LaYO4 (P1), +4.5% biaxial strain in the (010) plane
functional: r²SCAN+rVV10
mean atomic volume: 14.8 Å³/atom

LiLuAg (P-62m)
functional: hybrid DFT (HSE06)
mean atomic volume: 21.6 Å³/atom

CdSrMgMoO6 (F-43m)
functional: PET-MAD-S 1.6 (machine-learned potential)
mean atomic volume: 12.0 Å³/atom

ScAuCu (Cmcm)
functional: r²SCAN+rVV10
mean atomic volume: 17.0 Å³/atom

La4Pb3SiO4 (I4mm)
functional: MACE-MPA-0 (machine-learned potential)
mean atomic volume: 23.1 Å³/atom

Ga5AlN6 (Cmmm), -1% biaxial strain in the (001) plane
functional: MS-B86bl
mean atomic volume: 9.3 Å³/atom

NbO₂ (R3m)
functional: r²SCAN+D3(BJ)
mean atomic volume: 12.3 Å³/atom
experiment: NbO2 (I41/a): volume = 11.71 Å³/atom (diffraction)

Ag₃Cd (Pm3̄m)
functional: hybrid DFT (HSE06)
mean atomic volume: 18.4 Å³/atom

LaSc₂Si₃ (P4/mmm)
functional: PET-OMat-S (machine-learned potential)
mean atomic volume: 20.1 Å³/atom

Ge5C (P21), +4.5% uniaxial strain along [010]
functional: DFT-PBEsol
mean atomic volume: 17.0 Å³/atom

LiLaTe₂ (R3̄m)
functional: DFT-PBEsol
mean atomic volume: 30.2 Å³/atom

LaLuO₃ (P6̄m2)
functional: DFT (r2SCAN)
mean atomic volume: 20.0 Å³/atom

Co₂CrTe₄ (P4̄2m)
functional: vdW-DF-cx
remark: not the ground state; doubtful: the cell isn't fully relaxed
mean atomic volume: 23.4 Å³/atom

Ag₄Co (I4/m)
functional: DFT-PBEsol
mean atomic volume: 15.6 Å³/atom

YZr₂N₃ (P3̄m1)
functional: PET-OMat-S (machine-learned potential)
mean atomic volume: 12.8 Å³/atom

Ta₃Ru (P4/mmm)
functional: DFT (LDA)
mean atomic volume: 16.0 Å³/atom